Computed values

MnTe4Zn3 (P-42m), -0.8% biaxial strain in the (110) plane by vdW-DF2 → net magnetic moment 0.00 μB per atom
2H-WSe2 (P63/mmc), +2.25% shear strain between [1-100] and [11-20] by HSE06+D3 (remark: without LO-TO splitting) → highest zone-center phonon frequency 323 cm⁻¹ [measured: unstrained WSe2 (P63/mmc): highest zone-centre phonon 310 cm⁻¹ (resonant Raman scattering)]
AsCu2SiSr (I4mm), on the lattice of SrPd2SiAs by DFT (r2SCAN) → mean distance to the nearest neighbour 2.617 Å, mean distance from the Cu site to its 4 nearest neighbours 2.520 Å
full-Heusler Co2ScSn by PBEsol+DMFT → largest lasting moment of a d shell in the paramagnet 0.463 μB, largest instantaneous moment of a d shell 1.420 μB, mass enhancement of the quasiparticles 1.981
Nb2Ta2V (C2/m) by PET-OMAD-S (machine-learned potential) → volume 16.7 Å³ per atom
Au3BiSe4 (I-42m) by r2SCAN+rVV10 → formation energy 0.06 eV per atom
MgO3Pt (Cmcm) by DFT (PBEsol) (remark: doubtful) → mean electron effective mass 1.18 electron masses
CuGe2La2Pd (P-6m2), +2.4% uniaxial strain along [1-100], other dimensions held by SevenNet-0 (machine-learned potential) (remark: without LO-TO splitting) → highest zone-center phonon frequency 174 cm⁻¹
MoNbRuCu (P2/m) by DFT (r2SCAN) → density of states within about 0.2 eV of the Fermi level 0.671 states/eV per atom, mean Fermi velocity 4.737 10⁵ m/s, Drude plasma energy (mean over directions) 5.955 eV, resistivity times mean free path, ρλ (mean over directions) 8.207 10⁻¹⁶ Ω m²
AuGeIn2Sr (I4mm), +1% uniaxial strain along [110] by hybrid DFT (HSE06) (remark: without LO-TO splitting) → highest zone-center phonon frequency 209 cm⁻¹
As3Ga3InP (R3m), +3% uniaxial strain along [1-100] by GFN1-xTB (tight binding) → volume 24.2 Å³ per atom
CuGaTeSe (Cc) by DFT (LDA) → calculated band gap 0.26 eV [measured: CuGaTeSe (I-42d): band gap 1.5 eV (film, optical transmittance and reflectance)]